Calculated properties

With r2SCAN meta-GGA, we obtain for Cs₂HgSn₃S₈ [P2₁2₁2₁] an atomization energy per atom of 3.26 eV/atom.
With AM05, we obtain for GdPt2 [Fd-3m] a formation energy per atom of -1.09 eV/atom. Measurements on it find a formation enthalpy of -299.9 kJ/mol (powder, direct synthesis calorimetry).
With r2SCAN+rVV10, we obtain for YVO4 [I41/amd] a static ε_r of 10.9. In experiments on it, the static permittivity is 11.03 (polycrystal, microwave TE01δ resonator).
With HSE06+D3, we obtain for GdFeO₃ (gadolinium ferrite) [Pnma] (remark: of the electrons alone, at long wavelengths) an optical refractive index of 2.26 and a Δn of 0.0397.